Simulation summary

PBEsol run on Mg3Zr4Al (space group P4/mmm) finished: atomic volume = 20.6 Å³/atom
HSE06 run on CV2 (space group P-3m1) finished: atomic volume = 10.5 Å³/atom; vs observed: CV2 (Pbcn): volume 10.99 Å³/atom (diffraction)
r2SCAN run on LiBiTe2 (space group R-3m) finished: atomic volume = 29.8 Å³/atom
r2SCAN+SOC run on Cu2CdSnS2Te2 (space group Fmm2), at 0.5 GPa finished: atomic volume = 25.3 Å³/atom